First-principles data

With PBEsol, we obtain for rutile RuO2 (-2.4% biaxial strain parallel to (001)) a strain perpendicular to the (001) plane of 1.783 %.

Calculations on Fe1 Mo1 Ti2 (P2/m, No. 10) with PBE yield a formation energy of -0.06 eV/atom.

With PBEsol, we obtain for Mo2 S3 Se1 (P3m1, No. 156) (-1.5% biaxial strain parallel to (0001)) a direction-averaged hole mass mh (harmonic mean) of 0.892 m₀.

Calculations on EuOs12C6 (R-3m) with PBE+U yield a formation energy of 0.68 eV/atom.

Calculations on Al2 B1 In1 P4 (P3m1, No. 156) (+1.5% axial strain along [0001] at fixed cross-section) with r2SCAN (remark: without LO-TO splitting) yield an ω_max(Γ) of 678 1/cm.

With LDA, we obtain for α-Ta5Si3 (I4/mcm, No. 140) (-0.5% biaxial strain parallel to (001)) a strain perpendicular to the (001) plane of 0.401 %.

With LDA, we obtain for InVSe4 (Cmmm) (at 5 GPa) a lattice parameter a of 8.332 Å, a lattice parameter b of 8.435 Å, a unit cell dimension c of 3.713 Å, a D_calc of 6.129 g/cc, an average nearest-neighbor distance of 2.420 Å and an average distance from the In site to its 6 nearest neighbors of 2.613 Å.

With PBE, we obtain for C2 Cr1 Mo2 (P4/mbm, No. 127) an average volume per atom of 10.2 A^3/atom.

With r2SCAN, we obtain for Pt1 Te1 (P63/mmc, No. 194) (remark: doubtful: it includes the strain energy of another functional's geometry) a formation energy of -0.21 eV/atom.

Calculations on SrPbTi2O6 (Pmm2) (-2.25% biaxial strain in the (010) plane) with PBEsol (remark: doubtful) yield a direction-averaged hole mass mh (harmonic mean) of 0.787 m₀.

Calculations on Co6 Ta1 W1 (P-6m2, No. 187) (-2% strain applied along the [0001] axis) with PET-OMat-S (machine-learned potential) yield a total energy per atom referenced to zero strain of 5.906 meV atom⁻¹ and a uniaxial stress (tension positive) of -8.234 GPa.

With MACE-MPA-0 (machine-learned potential), we obtain for Fe3 La4 Mn1 Si4 (P-4m2, No. 115) a formation energy of -0.58 eV/atom.

With PBEsol, we obtain for C1 N1 Ti1 W1 (P2/m, No. 10) a density of states within about 0.2 eV of the Fermi energy of 0.504 states/eV per atom.

Calculations on Mo1 N2 Nb1 (P-3m1, No. 164) (+2% biaxial strain parallel to (10-10)) with LAK yield a density of states within about 0.2 eV of the Fermi energy of 0.394 states/eV per atom and a mean Fermi velocity ⟨vF⟩ of 5.908 10⁵ m/s.

Calculations on S6 Sn1 Ta3 (P63/mcm, No. 193) with PBEsol yield a density of states within about 0.4 eV of the Fermi energy of 0.250 states/eV per atom.

Calculations on Al1 O3 Sc1 (Cm, No. 8) with SevenNet-l3i5 (machine-learned potential) yield a bulk modulus B0 of 158 GPa. Measurements on Al1 O3 Sc1 (orthorhombic perovskite, Pnma) find a bulk modulus of 218 GPa (298 K).

Calculations on ZrTiO4 (P-3m1) with PBEsol yield an average volume per atom of 27.1 A^3/atom.

Calculations on C3 Ge6 Si1 (R3m, No. 160) with rev-vdW-DF2 yield a density of states within about 0.2 eV of the Fermi energy of 0.310 states/eV per atom.

With PBE, we obtain for Co2 In1 Ni1 (I4/mmm, No. 139) (-1.2% biaxial strain parallel to (001)) an average volume per atom of 13.1 A^3/atom.

With RPBE, we obtain for Al3 As2 P1 (Cmc21, No. 36) an average high-frequency dielectric constant of 8.764 and a directionally averaged long-wavelength refractive index of 2.960.

With rVV10, we obtain for Br4 Pb1 Sn1 (P4/nmm, No. 129) an electron effective mass m* of 0.31 m₀.

Calculations on Ge1 Pt8 Si7 (Cm, No. 8) with PBE yield an average distance from the Pt site to its 10 nearest neighbors of 2.708 Å.

With PBEsol, we obtain for Co1 Cu1 Sn2 (P-3m1, No. 164) a density of states within about 0.2 eV of the Fermi energy of 0.633 states/eV per atom and a mean Fermi velocity ⟨vF⟩ of 5.471 10⁵ m/s.

With PBEsol, we obtain for ThRu2 (Fd-3m) (+1% biaxial strain in the (001) plane) an average volume per atom of 18.1 A^3/atom. When unstrained ThRu2 (Fd-3m) is measured, the volume is 18.67 Å³/atom (diffraction).